r²SCANh run on BaCrO4 [Pnma] finished: theoretical smallest direct band-gap energy Eg,dir = 4.20 eV [lab value: band gap = 2.6 eV]
HSE06+D3 run on zinc-blende GaAs [F-43m] finished: theoretical smallest direct band-gap energy Eg,dir = 1.61 eV [lab value: band gap = 1.43 eV (zincblende)]
G₀W₀@r²SCAN run on demicheleite-(I) (bismuth sulfide iodide) [Pnma, orthorhombic], on the r2SCAN+rVV10 structure finished: theoretical smallest direct band-gap energy Eg,dir = 2.74 eV [lab value: smallest direct gap = 1.63 eV (room-temperature photoluminescence peak)]
DFT-PBE run on paraelectric SbSI [Pnma] finished: theoretical smallest direct band-gap energy Eg,dir = 1.78 eV [lab value: smallest direct gap = 1.88 eV (paraelectric, along c, 298 K, E parallel to c, absorption edge)]
r²SCANh run on SmScO3 [Pnma] (remark: 4f levels left out) finished: theoretical smallest direct band-gap energy Eg,dir = 5.95 eV [lab value: SmScO3 (Pnma): optical gap = 5.55 eV (from extrapolating the direct absorption edge, at an unstated temperature, by spectroscopic ellipsometry, on a film)]
r²SCANh run on BiTaO4 [Pnna] finished: theoretical smallest direct band-gap energy Eg,dir = 4.39 eV [lab value: BiTaO4 (P-1): band gap = 2.77 eV (powder, UV-visible diffuse reflectance)]
DFT-HSE06 run on Na₂In₂GeS₆ [Cc, monoclinic] finished: theoretical smallest direct band-gap energy Eg,dir = 3.45 eV [lab value: band gap = 3.17 eV (powder, 298 K, UV-vis diffuse reflectance)]
r²SCAN0 run on Tb₄GaSbS₉ [Aea2, orthorhombic] (remark: 4f levels left out) finished: theoretical smallest direct band-gap energy Eg,dir = 4.11 eV [lab value: band gap = 2.44 eV (orthorhombic)]
revTPSS run on CaMn₂O₄ marokite finished: theoretical smallest direct band-gap energy Eg,dir = 1.58 eV
PBE0 run on β-yttrium trifluoride finished: theoretical smallest direct band-gap energy Eg,dir = 10.88 eV
DFT-r2SCAN run on CsCuZrS₃ [Cmcm, orthorhombic] finished: theoretical smallest direct band-gap energy Eg,dir = 0.87 eV [lab value: band gap = 1.42 eV (diffuse reflectance)]
HSE06, corrected for spin-orbit coupling run on gold trichloride (AuCl₃) [P2₁/c, monoclinic] finished: theoretical smallest direct band-gap energy Eg,dir = 2.86 eV
r²SCAN0 run on Sr₂SnS₃F₂ [Pnma, orthorhombic] finished: theoretical smallest direct band-gap energy Eg,dir = 4.30 eV
HSE06 with spin-orbit coupling run on orthorhombic lanthanum gallate, on the r2SCAN structure finished: theoretical smallest direct band-gap energy Eg,dir = 5.51 eV [lab value: band gap = 4.4 eV]
r²SCAN+rVV10, corrected for spin-orbit coupling run on K₃Ta₂AsS₁₁ [Cc, monoclinic] finished: theoretical smallest direct band-gap energy Eg,dir = 2.14 eV [lab value: optical gap = 2.21 eV (powder, electronic absorption spectroscopy)]
r²SCAN+rVV10 run on KBO2 [R-3c] finished: theoretical smallest direct band-gap energy Eg,dir = 4.82 eV